First-principles data

Within r2SCAN meta-GGA, ordered Ta0.5Nb0.5Ni (Imma) is found to have a density of 11.34 g/cm³, a mean distance to the nearest neighbour of 2.571 Å, a lattice constant a of 4.454 Å, a lattice constant b of 4.454 Å, a lattice constant c of 11.55 Å and a mean distance from Ta to its 14 nearest neighbours of 2.875 Å.
Zr2MoGe2 (P4/mbm) was studied in r2SCAN meta-GGA, where its density equals 7.878 g/cm³, its mean distance to the nearest neighbour equals 2.625 Å, its lattice constant a equals 6.828 Å, its lattice constant c equals 3.831 Å and its mean distance from Zr to its 6 nearest neighbours equals 2.791 Å.
Within HSE06 hybrid DFT, Zn2Lu2AlGaSe2Te6 (P1) is found to have a density of 5.430 g/cm³, a mean distance to the nearest neighbour of 2.568 Å, a lattice constant a of 7.693 Å, a lattice constant b of 7.746 Å, a lattice constant c of 8.371 Å and a mean distance from Al to its 4 nearest neighbours of 2.575 Å.
Within r2SCAN meta-GGA, ZrTi2Pt9 (P-3m1) is found to have a density of 17.32 g/cm³, a mean distance to the nearest neighbour of 2.775 Å, a lattice constant a of 5.602 Å, a lattice constant c of 6.854 Å, a mean distance from Ti to its 12 nearest neighbours of 2.792 Å and a mean distance from Zr to its 12 nearest neighbours of 2.816 Å.
Within GGA-PBEsol, TiAlCu3 (R3m) is found to have a density of 6.785 g/cm³, a mean distance to the nearest neighbour of 2.480 Å, a lattice constant a of 4.193 Å, a lattice constant c of 12.80 Å, a mean distance from Cu to its 12 nearest neighbours of 2.690 Å and a mean distance from Al to its 12 nearest neighbours of 2.694 Å.
Within r2SCAN meta-GGA, Cu2PbS2Se (Cm) is found to have a density of 5.984 g/cm³, a mean distance to the nearest neighbour of 2.353 Å and a mean distance from Pb to its 4 nearest neighbours of 2.720 Å.
ordered Si0.5Ge0.5C (Cm) was studied in HSE06 hybrid DFT, where its density equals 4.689 g/cm³, its mean distance to the nearest neighbour equals 1.904 Å, its lattice constant a equals 21.32 Å, its lattice constant b equals 3.146 Å, its lattice constant c equals 5.448 Å and its β of the conventional cell equals 104.8 °.
Within GGA-PBEsol, In2Ir2O7 (Fd-3m) is found to have a density of 9.618 g/cm³, a mean distance to the nearest neighbour of 2.020 Å, a lattice constant a of 10.01 Å and a mean distance from In to its 8 nearest neighbours of 2.355 Å. In experiments on it, a = 9.988 Å (295 K, powder X-ray diffraction).
ordered W0.5Mo0.5S0.5Te0.5Se (Cm) was studied in HSE06+D3, where its density equals 7.825 g/cm³, its mean distance to the nearest neighbour equals 2.481 Å, its lattice constant a equals 11.36 Å, its lattice constant b equals 6.566 Å, its lattice constant c equals 7.643 Å and its β of the conventional cell equals 117.2 °.
Within r2SCAN meta-GGA, Au9In3Bi2Sb (R3) is found to have a density of 12.82 g/cm³, a mean distance to the nearest neighbour of 2.767 Å, a lattice constant a of 8.062 Å, a lattice constant c of 18.34 Å, a mean distance from Bi to its 11 nearest neighbours of 3.232 Å and a mean distance from Sb to its 11 nearest neighbours of 3.198 Å.
Y4AlFe3I4 (Cm) was studied in rev-vdW-DF2, where its density equals 5.543 g/cm³, its mean distance to the nearest neighbour equals 2.747 Å, its lattice constant a equals 24.30 Å, its lattice constant b equals 3.956 Å, its lattice constant c equals 6.870 Å and its β of the conventional cell equals 106.3 °.
ZrMnZnCu3 (R3m) was studied in GGA-PBEsol, where its density equals 8.116 g/cm³, its mean distance to the nearest neighbour equals 2.565 Å, its lattice constant a equals 4.888 Å, its lattice constant c equals 11.93 Å, its mean distance from Zn to its 6 nearest neighbours equals 2.438 Å and its mean distance from Cu to its 6 nearest neighbours equals 2.442 Å.
Within r2SCAN meta-GGA, Ca2RuIrO6 (C2/m) is found to have a density of 6.882 g/cm³, a mean distance to the nearest neighbour of 2.069 Å, a lattice constant a of 9.809 Å, a lattice constant b of 3.160 Å, a lattice constant c of 7.308 Å and a β of the conventional cell of 90.06 °.
Pb2MgF6 (Fmmm) was studied in HSE06 hybrid DFT, where its density equals 7.437 g/cm³, its mean distance to the nearest neighbour equals 2.197 Å and its mean distance from Pb to its 12 nearest neighbours equals 2.824 Å.
HfTiVS4Te2 (Cm) was studied in r²SCAN+D3(BJ), where its density equals 5.312 g/cm³, its mean distance to the nearest neighbour equals 2.479 Å, its lattice constant a equals 19.41 Å, its lattice constant b equals 3.572 Å, its lattice constant c equals 5.991 Å and its β of the conventional cell equals 95.82 °.
Mn2Fe4CoNi4Pd (Pmm2) was studied in GGA-PBEsol, where its density equals 9.104 g/cm³, its mean distance to the nearest neighbour equals 2.437 Å, its lattice constant a equals 2.516 Å, its lattice constant b equals 3.508 Å, its lattice constant c equals 15.16 Å and its mean distance from Ni to its 12 nearest neighbours equals 2.495 Å.
ThTlAuS3 (Cmcm) was studied in GGA-PBEsol, where its density equals 8.221 g/cm³, its mean distance to the nearest neighbour equals 2.647 Å, its lattice constant a equals 4.114 Å, its lattice constant b equals 13.64 Å, its lattice constant c equals 10.50 Å and its mean distance from S to its 3 nearest neighbours equals 2.672 Å.
Ga6N5P (R3) was studied in HSE06 hybrid DFT, where its density equals 5.678 g/cm³, its mean distance to the nearest neighbour equals 1.989 Å, its lattice constant a equals 5.711 Å, its lattice constant c equals 16.13 Å and its mean distance from Ga to its 3 nearest neighbours equals 1.978 Å.
Within r2SCAN meta-GGA, CuNiO2 (I4122) is found to have a density of 6.290 g/cm³, a mean distance to the nearest neighbour of 1.885 Å, a lattice constant a of 4.022 Å, a lattice constant c of 10.07 Å, a mean distance from Cu to its 4 nearest neighbours of 1.929 Å and a mean distance from Ni to its 4 nearest neighbours of 1.870 Å.
Within r2SCAN meta-GGA, ordered Zr0.75Ti0.25V2N (I4mm) is found to have a density of 6.391 g/cm³, a mean distance to the nearest neighbour of 2.186 Å, a lattice constant a of 4.485 Å, a lattice constant c of 20.29 Å, a mean distance from Ti to its 5 nearest neighbours of 2.225 Å and a mean distance from Zr to its 5 nearest neighbours of 2.243 Å.
Nb4PdPt5 (Cmmm) was studied in r2SCAN meta-GGA, where its density equals 15.08 g/cm³, its mean distance to the nearest neighbour equals 2.790 Å, its lattice constant a equals 3.975 Å, its lattice constant b equals 20.26 Å, its lattice constant c equals 3.976 Å and its mean distance from Pt to its 12 nearest neighbours equals 2.837 Å.
Within HSE06 hybrid DFT, Cd2Zn4STe4Se (Cm) is found to have a density of 5.409 g/cm³, a mean distance to the nearest neighbour of 2.543 Å, a lattice constant a of 22.41 Å, a lattice constant b of 4.312 Å, a lattice constant c of 7.463 Å and a β of the conventional cell of 109.4 °.
Within rev-vdW-DF2, Cr3TeSe8 (P-3m1) is found to have a density of 5.843 g/cm³, a mean distance to the nearest neighbour of 2.525 Å, a lattice constant a of 7.418 Å, a lattice constant c of 5.459 Å, a mean distance from Te to its 6 nearest neighbours of 2.728 Å and a mean distance from Cr to its 6 nearest neighbours of 2.511 Å.
Ta3TiP4 (C2) was studied in r2SCAN meta-GGA, where its density equals 9.450 g/cm³, its mean distance to the nearest neighbour equals 2.513 Å, its lattice constant a equals 4.698 Å, its lattice constant b equals 11.38 Å, its lattice constant c equals 4.697 Å and its β of the conventional cell equals 90.11 °.
K2PtTeSe (C2/m) was studied in HSE06 hybrid DFT, where its density equals 5.252 g/cm³, its mean distance to the nearest neighbour equals 2.873 Å, its lattice constant a equals 8.701 Å, its lattice constant b equals 10.12 Å, its lattice constant c equals 7.735 Å and its β of the conventional cell equals 117.0 °.
K2Cu2SiC3 (I4mm) was studied in HSE06 hybrid DFT, where its density equals 2.098 g/cm³, its mean distance to the nearest neighbour equals 1.978 Å, its lattice constant a equals 6.319 Å, its lattice constant c equals 10.68 Å, its mean distance from C to its nearest neighbour equals 1.380 Å and its mean distance from Si to its nearest neighbour equals 1.655 Å.
Within r²SCAN+D3(BJ), Nb2MoWS6Se2 (P1) is found to have a density of 5.893 g/cm³, a mean distance to the nearest neighbour of 2.436 Å, a lattice constant a of 6.409 Å, a lattice constant b of 6.582 Å, a lattice constant c of 6.585 Å and a mean distance from Mo to its 6 nearest neighbours of 2.459 Å.
Within GGA-PBEsol, Ti5V3N2 (I4/mmm) is found to have a density of 5.303 g/cm³, a mean distance to the nearest neighbour of 2.173 Å, a lattice constant a of 5.751 Å, a lattice constant c of 7.957 Å, a mean distance from Ti to its 2 nearest neighbours of 2.030 Å and a mean distance from V to its 2 nearest neighbours of 2.551 Å.
TaSiGe (P3112) was studied in r2SCAN meta-GGA, where its density equals 10.25 g/cm³, its mean distance to the nearest neighbour equals 2.612 Å, its lattice constant a equals 4.875 Å, its lattice constant c equals 6.649 Å, its mean distance from Si to its 14 nearest neighbours equals 2.896 Å and its mean distance from Ge to its 14 nearest neighbours equals 2.897 Å.
Within GGA-PBEsol, Mg3Y3Hg3TlIn2 (Imm2) is found to have a density of 8.262 g/cm³, a mean distance to the nearest neighbour of 3.083 Å, a lattice constant a of 5.069 Å, a lattice constant b of 15.17 Å, a lattice constant c of 7.187 Å and a mean distance from Tl to its 8 nearest neighbours of 3.102 Å.
Sn4O3Se3Te2 (Pm) was studied in r²SCAN+rVV10, where its density equals 5.856 g/cm³, its mean distance to the nearest neighbour equals 2.372 Å, its lattice constant a equals 5.919 Å, its lattice constant b equals 3.625 Å, its lattice constant c equals 13.42 Å and its β of the conventional cell equals 91.99 °.
Within GGA-PBEsol, Ag2Au6Ga2Sb (Cm) is found to have a density of 14.30 g/cm³, a mean distance to the nearest neighbour of 2.727 Å, a lattice constant a of 15.30 Å, a lattice constant b of 4.002 Å, a lattice constant c of 6.565 Å and a β of the conventional cell of 106.6 °.